{"compound": "calcium gadolinium oxoborate", "space_group": "Cm, monoclinic", "method": "optB86b-vdW", "isotropic shear modulus [GPa]": 41.4, "isotropic Young's modulus [GPa]": 110, "isotropic Poisson's ratio": 0.325, "elastic constant C11 [GPa]": 168, "elastic constant C12 [GPa]": 67.3, "elastic constant C13 [GPa]": 83.5}
{"compound": "gadolinium orthovanadate", "space_group": "I4_1/amd, tetragonal", "method": "PBE", "isotropic shear modulus [GPa]": 44.8, "isotropic Young's modulus [GPa]": 119, "isotropic Poisson's ratio": 0.333, "elastic constant C11 [GPa]": 209, "elastic constant C12 [GPa]": 40.5, "elastic constant C13 [GPa]": 78.5}
{"compound": "antifluorite dimagnesium plumbide", "method": "LDA", "isotropic shear modulus [GPa]": 27.7, "isotropic Young's modulus [GPa]": 68.1, "isotropic Poisson's ratio": 0.232, "elastic constant C11 [GPa]": 73.2, "elastic constant C12 [GPa]": 26.9, "elastic constant C13 [GPa]": 26.9, "experiment": "shear modulus 28.4 GPa (Voigt average from measured stiffnesses), Young's modulus 68.2 GPa, Poisson's ratio 0.21, C11 71.7 GPa, C12 22.1 GPa"}
{"compound": "δ′-LiAl3", "space_group": "Pm-3m, cubic", "method": "RPBE", "isotropic shear modulus [GPa]": 41.7, "isotropic Young's modulus [GPa]": 102, "isotropic Poisson's ratio": 0.225, "elastic constant C11 [GPa]": 126, "elastic constant C12 [GPa]": 29.6, "elastic constant C13 [GPa]": 29.6}
{"compound": "molybdenum boron carbide", "space_group": "Cmcm, orthorhombic", "method": "rVV10", "isotropic shear modulus [GPa]": 179, "isotropic Young's modulus [GPa]": 449, "isotropic Poisson's ratio": 0.255, "elastic constant C11 [GPa]": 507, "elastic constant C12 [GPa]": 199, "elastic constant C13 [GPa]": 205, "experiment": "Young's modulus 460 GPa (orthorhombic)"}
{"compound": "zinc-blende CdTe", "space_group": "F-43m", "method": "revTPSS", "isotropic shear modulus [GPa]": 13.0, "isotropic Young's modulus [GPa]": 35.0, "isotropic Poisson's ratio": 0.345, "elastic constant C11 [GPa]": 48.0, "elastic constant C12 [GPa]": 32.4, "elastic constant C13 [GPa]": 32.4, "experiment": "shear modulus 14.2 GPa, Young's modulus 37.3 GPa, Poisson's ratio 0.4, C11 53.8 GPa (single crystal, 300 K), C12 36.5 GPa (single crystal, 293 K, ultrasonic)"}
{"compound": "Al3 H6 K1 O14 S2", "space_group": "R-3m, rhombohedral", "method": "PBE0", "isotropic shear modulus [GPa]": 47.0, "isotropic Young's modulus [GPa]": 110, "isotropic Poisson's ratio": 0.172, "elastic constant C11 [GPa]": 180, "elastic constant C12 [GPa]": 44.3, "elastic constant C13 [GPa]": 19.2}
{"compound": "BaFeSi4O10", "space_group": "P4/ncc", "method": "r2SCAN", "isotropic shear modulus [GPa]": 28.8, "isotropic Young's modulus [GPa]": 78.1, "isotropic Poisson's ratio": 0.356, "elastic constant C11 [GPa]": 168, "elastic constant C12 [GPa]": 97.4, "elastic constant C13 [GPa]": 61.0}
{"compound": "B1 common salt", "method": "LDA", "isotropic shear modulus [GPa]": 17.9, "isotropic Young's modulus [GPa]": 45.3, "isotropic Poisson's ratio": 0.266, "elastic constant C11 [GPa]": 70.5, "elastic constant C12 [GPa]": 13.1, "elastic constant C13 [GPa]": 13.1, "experiment": "shear modulus 15 GPa (halite), Young's modulus 42 GPa (single crystal, whisker, along its axis), Poisson's ratio 0.25 (298 K), C11 49.47 GPa (cubic, single crystal, 298 K), C12 12.4 GPa (rock-salt, single crystal, 298 K)"}
{"compound": "Pb5Ge3O11", "space_group": "P3", "method": "HSE06", "isotropic shear modulus [GPa]": 21.0, "isotropic Young's modulus [GPa]": 51.7, "isotropic Poisson's ratio": 0.229, "elastic constant C11 [GPa]": 63.3, "elastic constant C12 [GPa]": 22.9, "elastic constant C13 [GPa]": 11.1, "experiment": "shear modulus 23.82 GPa (trigonal, single crystal, 298 K, Hill average of single-crystal constants, adiabatic, ultrasonic pulse), Poisson's ratio 0.248 (trigonal, single crystal, 298 K, Hill average of single-crystal constants, adiabatic, resonance), C11 68 GPa (298 K, ultrasonic), C12 25.7 GPa (298 K, ultrasonic), C13 17.9 GPa (298 K, ultrasonic pulse superposition)"}
{"compound": "CoS2", "space_group": "Pa-3", "method": "optB86b-vdW", "isotropic shear modulus [GPa]": 79.7, "isotropic Young's modulus [GPa]": 195, "isotropic Poisson's ratio": 0.224, "elastic constant C11 [GPa]": 231, "elastic constant C12 [GPa]": 61.4, "elastic constant C13 [GPa]": 61.4}
{"compound": "hcp cobalt metal", "space_group": "P6_3/mmc, hexagonal", "method": "rev-vdW-DF2", "isotropic shear modulus [GPa]": 113, "isotropic Young's modulus [GPa]": 290, "isotropic Poisson's ratio": 0.289, "elastic constant C11 [GPa]": 387, "elastic constant C12 [GPa]": 180, "elastic constant C13 [GPa]": 124, "experiment": "shear modulus 75 GPa, Young's modulus 211 GPa (hcp), Poisson's ratio 0.31 (hexagonal), C11 307 GPa (hexagonal, single crystal, 298 K, adiabatic), C12 165 GPa (single crystal, 300 K), C13 103 GPa (hcp)"}
{"compound": "vanadium aluminium carbide MAX phase", "method": "PBE+D3", "isotropic shear modulus [GPa]": 144, "isotropic Young's modulus [GPa]": 344, "isotropic Poisson's ratio": 0.196, "elastic constant C11 [GPa]": 361, "elastic constant C12 [GPa]": 82.9, "elastic constant C13 [GPa]": 114, "experiment": "shear modulus 116 GPa, Young's modulus 277 GPa (polycrystal, sound velocity), Poisson's ratio 0.2 (211 MAX phase)"}
{"compound": "rutile titanium(IV) oxide", "method": "r2SCANh", "isotropic shear modulus [GPa]": 125, "isotropic Young's modulus [GPa]": 321, "isotropic Poisson's ratio": 0.281, "elastic constant C11 [GPa]": 304, "elastic constant C12 [GPa]": 205, "elastic constant C13 [GPa]": 172, "experiment": "shear modulus 111 GPa (rutile), Young's modulus 277 GPa (rutile), Poisson's ratio 0.278 (rutile, single crystal, 298 K, Hill average from single-crystal constants, ultrasonic pulse), C11 271.43 GPa (rutile, single crystal, 298 K), C12 173.3 GPa (rutile, single crystal), C13 149 GPa (rutile, single crystal, 293 K)"}
{"compound": "rutile SnO2", "space_group": "P42/mnm", "method": "LDA", "isotropic shear modulus [GPa]": 92.8, "isotropic Young's modulus [GPa]": 242, "isotropic Poisson's ratio": 0.306, "elastic constant C11 [GPa]": 248, "elastic constant C12 [GPa]": 179, "elastic constant C13 [GPa]": 156, "experiment": "shear modulus 101.8 GPa (single crystal, average of measured elastic constants), Young's modulus 230 GPa (typical, dense ceramic), Poisson's ratio 0.294 (rutile, 298 K, Hill average from single-crystal constants, ultrasonic pulse), C11 262 GPa (single crystal, ultrasonic pulse superposition), C12 177.2 GPa (single crystal), C13 155.5 GPa (single crystal)"}
{"compound": "beta-sodium tetrahydridoborate", "space_group": "P4_2/nmc, tetragonal", "method": "PBE+D3", "isotropic shear modulus [GPa]": 13.0, "isotropic Young's modulus [GPa]": 33.0, "isotropic Poisson's ratio": 0.265}